DFT results

PBE+D3(BJ) run on HfSeTe in #156, two-dimensional structure, 5L finished: calculated bandgap = 0.00 eV
SCAN run on NaLiS in #216 finished: calculated bandgap = 3.70 eV
LDA run on Li3As in #221, (111) surface plane, d_slab = 4.5 Å (remark: doubtful: the gap is so narrow that the bands may be crossed or inverted) finished: calculated bandgap = 0.06 eV
PBE+D3(BJ) run on InS in #194, two-dimensional structure, 2L finished: calculated bandgap = 1.39 eV [experimental value: bulk InS (β, orthorhombic, Pnnm): band gap 2.07 eV (indirect)]
PBEsol run on CaAgZn in C2/m, (001) surface, 21.1 Å film finished: calculated bandgap = 0.00 eV
r2SCAN run on Be3Zn3Se3TeS2 in P31m finished: calculated bandgap = 3.02 eV
PW91 run on rock-salt CsCl in Fm-3m, (001) surface, 7.1 Å film finished: calculated bandgap = 4.70 eV [experimental value: bulk CsCl (Pm-3m): band gap 8.1 eV]
PBE run on TaV4 in C2/m, (110) surface, 4.1 Å film finished: calculated bandgap = 0.00 eV
GW (G0W0@PBE) run on zincblende BP finished: calculated bandgap = 1.97 eV [experimental value: band gap 2.0 eV (300 K)]
HSEsol run on Al3PAs2 in #156 finished: calculated bandgap = 2.02 eV
HSE06@PBE run on ordered Mg0.25Cd0.25Zn0.5Se0.25Te0.75 in #6 finished: calculated bandgap = 1.62 eV
r2SCAN run on KTaO3 in #160 finished: calculated bandgap = 2.61 eV [experimental value: KTaO3 (perovskite, Pm-3m): band gap 3.5 eV]
HSE06@PBE run on ordered Ga0.5Al0.5N in #156, (11-20) surface plane, d_slab = 9.4 Å finished: calculated bandgap = 3.64 eV
LAK run on Cd2AsBr in R3m, sheet, 4 layers finished: calculated bandgap = 0.00 eV
PBE run on ordered Cd0.2Zn0.8Te in #119, (100) surface plane, d_slab = 8.9 Å finished: calculated bandgap = 1.59 eV
PBEsol run on Sr2CeSnO6 in #123 finished: calculated bandgap = 2.38 eV
PBE run on Pb3CdTe4 in #12, (100) surface plane, d_slab = 14.6 Å finished: calculated bandgap = 0.81 eV
HSE06@PBE run on zincblende Si0.5Ge0.5, (110) surface plane, H-capped slab of thickness 7.9 Å finished: calculated bandgap = 1.85 eV [experimental value: Si0.5Ge0.5 (alloy, amorphous): optical gap 1.43 eV (film, hydrogenated a-Si,Ge:H, about 50 at.% Ge, magnetron sputtered, Tauc plot)]
PBEsol run on Ga2AlAsSb2 in #156, (11-20) surface plane, d_slab = 8.5 Å finished: calculated bandgap = 0.68 eV
revPBE run on Cu2ZrP2 in P-3m1, (0001) surface, 6.1 Å film finished: calculated bandgap = 0.00 eV
PBE0 run on HfGeTi2O8 in #119 finished: calculated bandgap = 4.01 eV
rSCAN run on ordered Hf0.125Zr0.125Ti0.75N in #38 finished: calculated bandgap = 0.00 eV
HSE06@PBE run on In3P2As in #119, (100) surface plane, d_slab = 6.3 Å finished: calculated bandgap = 1.04 eV
PBE+D3(BJ) run on CdI2-type SnSe2, two-dimensional structure, 3L finished: calculated bandgap = 0.64 eV [experimental value: bulk SnSe2 (P-3m1): band gap 1.02 eV]